First-principles data

H2NiO2 (P-3m1), two-dimensional crystal, 3 layers thick
functional: HSE
largest spin moment on one atom: 1.728 μB

W2SSe3 (P-3m1), neutral missing W atom (next to 6 Se), 36-atom supercell
functional: rev-vdW-DF2
mean outward shift of the defect site's first shell of neighbours: -0.037 Å
largest shift of a host atom: 0.047 Å

Cd3MgSe4 (R-3m), neutral Mg interstitial, 32-atom cell, from the pure elements
functional: GGA-PBEsol
formation energy: 0.06 eV

iridium oxide (P42/mnm)
functional: GGA-PBE
volume: 10.9 Å³ per atom
experimental value: volume 10.68 Å³/atom (diffraction)

WSeTe (P63mc), neutral Te self-interstitial, 24-atom supercell
functional: r2SCAN+D3(BJ)
largest shift of a host atom: 2.658 Å

Pb3O4 (P42/mbc)
functional: GGA-PBE
mean electron effective mass: 0.34 electron masses

MoTe2 (P21/m), sheet, 2 layers
functional: PBE+D3(BJ)
cleavage energy: 0.62 J/m²

clausthalite (lead selenide), (001) face, film thickness 9.3 Å
functional: revPBE
electron affinity: 3.49 eV
experimental value: PbSe (Fm-3m): electron affinity 4.2 eV

ZrTa2C3 (C2/m)
functional: WC
density of states within about 0.4 eV of the Fermi level: 0.288 states/eV per atom

tungsten digermanide (I4/mmm), (101) face, film thickness 9.3 Å
functional: optB86b-vdW
work function: 4.89 eV

platinum palladium silicide (PtPdSi) (I-4m2), neutral O in an interstitial position, +3% biaxial strain in the (001) plane, 24-atom supercell
functional: GGA-PBE
density of states within about 0.4 eV of the Fermi level: 0.341 states/eV per atom

Fe3Co2Ni intermetallic (P-3m1), (11-20) face, film thickness 4.0 Å
functional: GGA-PBE
theoretical band gap: 0.00 eV

L10 CoNi, (110) face, film thickness 10.3 Å
functional: r²SCAN
work function: 4.66 eV

hexagonal lanthanum oxysulfide, Cd atom occupying a La lattice site, site fraction 1/12
functional: GGA-PBEsol
lattice constant a: 3.990 Å
lattice constant c: 6.937 Å
change in volume per atom: -0.687 %

germanium nitride (I-43d), neutral missing Ge atom, Ge-rich limit, 28-atom supercell
functional: MACE-MPA-0 (machine-learned potential)
formation energy: 7.79 eV

wurtzite gallium antimonide (P63mc), (11-20) face, film thickness 6.5 Å
functional: GGA-PBEsol
surface energy: 0.51 J/m²